Q: What does GGA-PBE give for a C1 Ga2 O1(11-20) slab (space group #156) (10.0 Å film)?
A: The calculated band gap is 0.00 eV.

Q: What does LDA give for a rock salt InN(001) slab (space group #225) (9.3 Å film)?
A: The calculated band gap is 0.00 eV.
As measured, bulk InN (wurtzite, P63mc) has a band gap of 0.7 eV (298 K, approximate).

Q: What does HSE06@PBE give for I6 Pt1 Rb2 (space group #225)?
A: The calculated band gap is 1.12 eV.
As measured, I6 Pt1 Rb2 (Fm-3m) has a band gap of 1.33 eV (powder).

Q: What does HSE06@PBE give for a Ga1 O4 P1(100) slab (space group #82) (4.9 Å film)?
A: The calculated band gap is 4.88 eV.
Measurements on bulk Ga1 O4 P1 (P3121) find a band gap of 7.1 eV.

Task: estimate the GGA-PBEsol result for a 2D form of Pt2 S6 Sn1 (space group #162) (1 layer).
Answer: calculated band gap 1.97 eV

Task: estimate the HSE06 result for Ge1 Sc2 Te4 (space group #119).
Answer: calculated band gap 0.85 eV

Q: What does r²SCAN give for As2 Cu1 Y1 (space group #129)?
A: The calculated band gap is 0.00 eV.

Task: estimate the GGA-PBEsol result for Co1 Te2 Zn1 (space group #164).
Answer: calculated band gap 0.00 eV

Task: estimate the GGA-PBE result for ordered Hf0.5Ti0.5Ge (space group #38).
Answer: calculated band gap 0.00 eV

Task: estimate the GGA-PBE result for As4 Hf1 Mn5 (space group #8).
Answer: calculated band gap 0.00 eV

Task: estimate the HSE06@PBE result for CaSnO3 (space group Pnma).
Answer: calculated band gap 4.40 eV
Experimentally, CaSnO3 (Pnma) has an optical gap of 4.44 eV (at an unstated temperature).

Q: What does GGA-PBEsol give for Sr2AlTaO6 (space group P4/mmm)?
A: The calculated band gap is 1.03 eV.

Q: What does HSE06 give for an ordered GeS0.5Te0.5(010) slab (space group #8) (12.1 Å film)?
A: The calculated band gap is 1.37 eV.

Q: What does GGA-PBE give for an As2 Ga3 P1(100) slab (space group #44) (5.9 Å film)?
A: The calculated band gap is 0.26 eV.

Q: What does GGA-PBE give for a B4 Fe1 Ni3(010) slab (space group #38) (7.1 Å film)?
A: The calculated band gap is 0.00 eV.

Task: estimate the HSE06 result for LiAlO2 (space group P41212).
Answer: calculated band gap 6.53 eV

Q: What does rVV10 give for a sheet of TiSTe (space group P3m1) (1 layer)?
A: The calculated band gap is 0.00 eV.

Task: estimate the HSE06@PBE result for an ordered Mg0.5Cd0.5S(11-20) slab (space group #166) (3.8 Å film).
Answer: calculated band gap 2.49 eV

Q: What does HSE06@PBE give for a 2D form of orthorhombic GeS (2 layers)?
A: The calculated band gap is 2.02 eV.
When GeS (Pnma) is measured, the band gap is 1.6 eV (nanostructure, 60 layers, absorption edge).

Q: What does optB86b-vdW give for a D0a NbNi3(100) slab (8.4 Å film)?
A: The calculated band gap is 0.00 eV.

Q: What does GGA-PBE give for a cubic AlP(110) slab (7.7 Å film)?
A: The calculated band gap is 1.41 eV.
In the lab, bulk AlP (F-43m) shows a band gap of 2.45 eV (300 K).

Q: What does r²SCAN+SOC give for a delta-HfN(001) slab (4.5 Å film)?
A: The calculated band gap is 0.00 eV.
As measured, bulk HfN (Fm-3m) has a band gap of 0 eV (a metal, no gap).

Task: estimate the GGA-PBEsol result for a 2D form of S3 Se1 Sn1 Ta1.
Answer: calculated band gap 0.00 eV

Task: estimate the WC result for C2 Sc1 V1 (space group #166).
Answer: calculated band gap 0.00 eV